Computed values

compound & symmetry & case & experimental value & method & remark & volume [Å³/atom] \\
\hline
Pb2Si3C2Ge3 & R3m & - & - & r2SCAN & - & 20.0 \\
orthorhombic PrNi₂BGe & Cmcm & - & - & PBE & - & 15.4 \\
monoclinic SnSiO₄ & P2₁/c & - & - & LDA & - & 9.7 \\
tetragonal BaSrZr₂O₆ & P4/mmm & P4/mmm-type order, 33% pairs of dissimilar atoms & - & rigid-ion Morse (force field) & doubtful: the cells may differ in a second way, such as a distortion that only some of them made, so their differences needn't come from the stated change & 14.6 \\
tetragonal Ta₃W₂Cr₃N₄ & P4mm & under 6 GPa & - & PET-OMat-S (machine-learned potential) & - & 11.3 \\
monoclinic TaNb₃P₄ & Cc & Cc-type order, 38% pairs of dissimilar atoms & - & PBEsol & - & 15.5 \\
MnP-type FeP & Pnma & (001) biaxial strain, ε = -1.5% & unstrained FeP (Pnma): volume 11.80 Å³/atom (diffraction) & PBE & - & 11.1 \\
CuSe2O5 & C2/c & +1.5% biaxial strain in the (010) plane & unstrained CuSe2O5 (C2/c): volume 13.97 Å³/atom (292 K, diffraction) & r2SCAN+D3(BJ) & not the ground state & 13.8 \\
orthorhombic Mn₅Fe₅Si₆ & Amm2 & - & - & PBE & - & 11.9 \\
Pt3GeSi & Cmcm & -2% biaxial strain in the (001) plane & - & r2SCAN & - & 15.3 \\
rhombohedral NaAgTa₂O₆ & R3 & under 2 GPa & - & MACE-MPA-0 (machine-learned potential) & - & 12.2 \\
orthorhombic AlB₇N₈ & Pmm2 & - & - & r2SCAN+D3(BJ) & - & 9.4 \\
cubic Fe₂Ni & Fd3̄m & - & - & WC & - & 11.2 \\
CeBi2FeO6 & R3 & at 20 GPa & - & PBEsol & - & 11.8 \\
rhombohedral Ti₇NbC₄ & R3m & (101̄0) biaxial strain, ε = +1.2% & - & PBE & - & 13.7 \\
tetragonal Y₂Ga₃N₅ & I4/mmm & - & - & PET-OMat-S (machine-learned potential) & - & 12.2 \\